Simulation summary

Ti2SiMoC4 in P3m1, Pb substituting for Si (site 1 of 2), 1 in 6
functional: r2SCAN
cell length a: 3.281 Å
unit-cell edge length c: 21.64 Å
mean dopant-site bond length (CN = 4): 2.444 Å
relative change in mean atomic volume: 2.387 %

NbRh(010) surface in P21/m, 13.6 Å film
functional: PBEsol
density of states within about 0.2 eV of the Fermi energy: 1.020 states/eV per atom

Ca2Cu4Si3P in P4mm, As_{P}, 1 in 4
functional: HSE06
density of states within about 0.4 eV of the Fermi energy: 0.203 states/eV per atom

MgLaSn in I4/mmm, neutral La vacancy, 30-atom cell, from the pure elements
functional: LDA
remark: doubtful: it includes the strain energy of another functional's geometry
formation energy: 3.61 eV

Ni7Sn8 in P2/m, V_{Ni}× (site 1 of 5), 30-atom cell, Ni-rich
functional: SevenNet-l3i5 (machine-learned potential)
formation energy: 0.33 eV

ordered W1.5Mo1.5Al in Pmm2
functional: HSE06
B0: 262 GPa

YAgSnPbS4 in P2/m
functional: MACE-MPA-0 (machine-learned potential)
B0: 59 GPa

ZrNb2Pt in Ama2
functional: HSE06
remark: doubtful: it includes the strain energy of another functional's geometry
E_mix (ref. Nb3Pt and Zr3Pt, both Pm-3n): -10.08 meV atom⁻¹

MgSc3Ru2 in P4/mmm
functional: r2SCAN
density of states within about 0.4 eV of the Fermi energy: 0.545 states/eV per atom

MgLa14Bi in P4/mmm
functional: LDA
density of states within about 0.4 eV of the Fermi energy: 1.475 states/eV per atom

Li2ZnGeO4(010) surface in Pmn21, 11.0 Å film
functional: HISS
EA: 1.94 eV

SbVS4 in P2/m
functional: r²SCAN+rVV10
density of states within about 0.2 eV of the Fermi energy: 0.384 states/eV per atom

Co4Pt3Pd in P4/mmm, Ir_{Pt} (site 1 of 2), 8.33% Ir
functional: PBEsol
density of states within about 0.4 eV of the Fermi energy: 1.217 states/eV per atom
spin polarization near EF: -52.43 %
total magnetic moment per cell: 35.74 μ_B
maximum local spin moment: 1.911 μ_B

Pd7In3 in C2/m
functional: HSE06
density of states within about 0.4 eV of the Fermi energy: 0.231 states/eV per atom

MgC2 in P42/mnm, Br_{Mg}, 1 in 16
functional: HSE06
calculated widest DOS gap near the Fermi level EF: 1.392 eV
calculated occupied-unoccupied gap: 1.392 eV
total magnetic moment per cell: 1 μ_B
maximum local spin moment: 0.330 μ_B

CaPdNiP2(100) surface in I-4m2, 4.0 Å film
functional: LDA
remark: doubtful: it includes the strain energy of another functional's geometry
surface energy σ: 1.20 J/m2

Mn8Si in I4/mmm
functional: r2SCAN
density of states within about 0.2 eV of the Fermi energy: 1.123 states/eV per atom
shear modulus (VRH average): 101.9 GPa
Hill Young's modulus EH: 273.4 GPa
c11: 445.5 GPa
c12: 165.2 GPa
c13: 253.5 GPa

ordered YGa1.5Al1.5 in R-3m
functional: r2SCAN
density of states within about 0.4 eV of the Fermi energy: 0.331 states/eV per atom

Hf2Se in P63/mmc, (10-10) surface, 11.8 Å film
functional: r²SCAN+SOC
remark: doubtful: it includes the strain energy of another functional's geometry
surface energy σ: 2.26 J/m2

1T-TiSe2, Lu_{Ti}, 5.56% Lu
functional: r²SCAN+D3(BJ)
density of states within about 0.4 eV of the Fermi energy: 0.236 states/eV per atom

IrRhZnSn in F-43m, (110) surface, 6.6 Å film
functional: r2SCAN
work function φ: 4.82 eV

Co2FeSi in Fm-3m
functional: HSEsol
density of states within about 0.4 eV of the Fermi energy: 0.112 states/eV per atom
spin polarization near EF: 99.89 %
maximum local spin moment: 3.295 μ_B
experimental value: ordered moment 2.6 μB (L2_1 full Heusler, for Fe, 300 K, XMCD at L2)

ordered HgS0.4Te0.6 in I-4m2
functional: rMS-RPBEl
remark: doubtful: it includes the strain energy of another functional's geometry
formation energy from the elements: -0.13 eV per atom

Ba2PtCu in R3m
functional: PET-MAD-S 1.6 (machine-learned potential)
c11: 53.66 GPa
c12: 24.61 GPa
c13: 4.23 GPa
c33: 21.00 GPa
c44: -0.64 GPa